crystal  space group  system  theory  remark  result  expt.
tetragonal CrPt₆In  P4/mmm  -  OFR2  -  theoretical energy gap 0.00 eV  -
tetragonal Gd₂Pt₅Si₂  P4/mmm  -  DFT-r2SCAN  -  elastic stiffness coefficient c13 146.9 GPa; elastic stiffness coefficient c33 249.0 GPa; elastic stiffness coefficient c44 84.22 GPa; largest on-site spin moment 6.807 μB; Poisson's ratio (Hill) 0.354; polycrystalline longitudinal elastic wave velocity v_l 4.035 km/s  -
orthorhombic Ni₆Al₅Pb  Cmmm  -  DFT-HSE06  -  E_f -0.50 eV atom⁻¹  -
tetragonal Ba₂Cu₂NiO₂Se₂  I4/mmm  -  SevenNet-l3i5 (machine-learned potential)  -  elastic stiffness coefficient c44 28.10 GPa; Poisson's ratio (Hill) 0.301; polycrystalline longitudinal elastic wave velocity v_l 4.072 km/s; transverse elastic wave velocity in the polycrystal 2.171 km/s; θ_D from elastic constants 270.9 K  Debye temperature 221 K (polycrystal, calorimetric, T³ term of a βT³ + δT⁵ fit to the heat capacity at 2–15 K)
SrCoZn3  Pm-3m  at 15 GPa  DFT-PBEsol  -  a 4.375 angstrom; crystal density 6.794 g/cm3; mean distance to the closest neighbouring atom 2.369 angstrom; average nearest-neighbor distance at the 12-coordinate Sr site 3.094 angstrom  -
orthorhombic ordered Ti₂Al₀.₅Ga₀.₅  Cmmm  -  DFT (LDA)  -  theoretical energy gap 0.00 eV  -
tetragonal Ti₃Au₂In  P4/mmm  -  DFT-PBEsol  -  DOS within ~0.2 eV of E_F 1.143 states/eV per atom; spin polarization near the Fermi level 0.04 %  -
Sc3CoGa3Ge2  P-62m  -1.5% uniaxial strain along [1-100]  HSE12s  -  theoretical energy gap 0.00 eV  -
Zn3ScInSe6  R3  -  DFT-PBEsol  -  E_f -0.76 eV atom⁻¹  -
orthorhombic YNiS₃  Pnma  -3% biaxial strain in the (001) plane  DFT-PBEsol  -  a 6.653 angstrom; cell length b 8.621 angstrom; unit cell dimension c 5.972 angstrom; crystal density 4.727 g/cm3; mean distance to the closest neighbouring atom 2.379 angstrom; min. Ni–1NN distance 2.269 angstrom  -
InAl11O17  P63/mmc  +1% biaxial strain in the (10-10) plane  DD-PBE0  -  theoretical energy gap 6.02 eV  -
orthorhombic UNi₂  Cmcm  -  SevenNet-0 (machine-learned potential)  -  V/N 15.2 Å³/atom  UNi2 (P63/mmc): volume 14.69 Å³/atom (diffraction)
rhombohedral BaMgZn₂  R3m  +2% uniaxial strain along [0001], other dimensions held  DFT-PBEsol  -  DOS within ~0.2 eV of E_F 0.751 states/eV per atom; average Fermi velocity 3.977 10⁵ m/s; energy relative to the unstrained structure 1.446 meV per atom; σ_uniaxial (tensile > 0) 0.836 GPa  -
tetragonal C₅H₅NO  P4₁2₁2  at 2 GPa  HSE06+D3  -  theoretical energy gap 4.30 eV  -
tetragonal AgAuCdSiSe₄  I4̄  -  DFT-HSE06  -  V/N 25.6 Å³/atom  -
rock-salt CsF  Fm-3m  -  PBE0  -  theoretical minimum direct band gap 8.226 eV  -
In2Ga2Sn3  P-1  -  DFT-r2SCAN  -  V/N 25.6 Å³/atom  -
rhombohedral In₃Ga₄P₄As₃  R3m  -3% biaxial strain in the (0001) plane  DFT-HSE06  doubtful: the cell may not be fully relaxed  theoretical energy gap 0.98 eV  -
cubic ordered Si₀.₅Sn₀.₅  F4̄3m  +1.5% biaxial strain in the (111) plane  rMS-RPBEl  -  V/N 28.3 Å³/atom  -
monoclinic ordered In₀.₈₇₅Ga₀.₁₂₅As₀.₅P₀.₅  Pm  -  DFT-PBEsol  -  V/N 26.1 Å³/atom  -
rhombohedral ordered Hg₀.₂Zn₀.₈Te  R3m  -  PET-MAD-S 1.6 (machine-learned potential)  -  E_f -0.51 eV atom⁻¹  -
L12 Fe₃Ga  -  -1.5% uniaxial strain along [111]  LDA (VWN)  -  magnetic moment per atom 1.67 μ_B/atom  -
tetragonal V₂Cu₅Ni  P4̄m2  -  DFT-PBEsol  -  DOS within ~0.2 eV of E_F 0.766 states/eV per atom  -
InSe  -  freestanding sheet, +0.8% uniaxial strain along a shortest lattice vector  DFT-r2SCAN  doubtful  orientationally averaged effective hole mass (harmonic average) 4.438 m_0  -
tetragonal Mn₂RhAuSb₂  P4̄m2  -  DFT-r2SCAN  -  V/N 20.3 Å³/atom  -
cubic CaLaAuCd  F4̄3m  -  DFT-PBEsol  -  theoretical energy gap 0.00 eV  -
tetragonal Hf₄O₄TeS₃  I4mm  -  LDA (VWN)  -  theoretical energy gap 1.22 eV  -
FeAu  R-3m  spins ferromagnetic  OFR2  -  DOS within ~0.4 eV of E_F 0.888 states/eV per atom; spin polarization near the Fermi level -68.50 %; largest on-site spin moment 2.919 μB  FeAu (P4/mmm): ordered moment 2.5 μB (film, for Fe)
tetragonal TiPtO₄  P4̄2₁m  -  RPA@r²SCAN  doubtful: it includes the strain energy of another functional's geometry  energy difference ΔE with respect to the P2/m ordered configuration -3.472 meV per atom  -
Y2MnS4  Cmc21  spins ferromagnetic  DFT-PBEsol  -  magnetic moment per atom 0.71 μ_B/atom  -
orthorhombic CoFeBi₂O₈  Cmmm  at 3 GPa  DFT-r2SCAN  -  distance from Co to its farthest first-shell neighbor 2.069 angstrom; dilatation ΔV/V -1.604 %  -
BC8 Si  -  +3.6% uniaxial strain along [001]  r²SCAN+rVV10  -  energy relative to the unstrained structure 13.16 meV per atom; σ_uniaxial (tensile > 0) 6.473 GPa  -